Simulation summary

At the r2SCAN meta-GGA level, Cd3BeS4 in Pmn21 shows a formation energy per atom of -0.89 eV per atom.

According to r2SCAN meta-GGA, barium metatantalate in P-31m, #162 has a formation energy per atom of -3.27 eV per atom.

At the rev-vdW-DF2 level, NbTe3 in Cmcm, #63 shows a formation energy per atom of -0.37 eV per atom.

According to r2SCAN meta-GGA, TiWAl6 in P4/mmm, #123 has a formation energy per atom of -0.32 eV per atom.

According to r2SCAN meta-GGA, AgCdInS3 in Cm, #8 has a formation energy per atom of -0.64 eV per atom.

According to r²SCAN+rVV10, La5Pb3 in P63/mcm, #193 has a formation energy per atom of -0.74 eV per atom. As measured, it has a formation enthalpy of -577 kJ/mol, or -0.748 eV/atom (300 K, direct isoperibol calorimetry).

At the r²SCAN+rVV10 level, Ni4Al in P4/mmm, #123 shows a formation energy per atom of -0.33 eV per atom.

According to r²SCANh, ordered BeTe0.5S0.5 in I-42d, #122 has a formation energy per atom of -0.80 eV per atom.

At the r²SCAN+U level, Li4CrTiO6 in C2 shows a formation energy per atom of -2.55 eV per atom.

According to r2SCAN meta-GGA, CsCu4Se3 in P4/mmm, #123 has a formation energy per atom of -0.46 eV per atom.

According to r²SCAN+rVV10, potassium tetraselenoantimonate in I-43m, #217 has a formation energy per atom of -1.02 eV per atom.

At the r2SCAN meta-GGA level, TiNiP2 in Pnma, #62 shows a formation energy per atom of -0.86 eV per atom.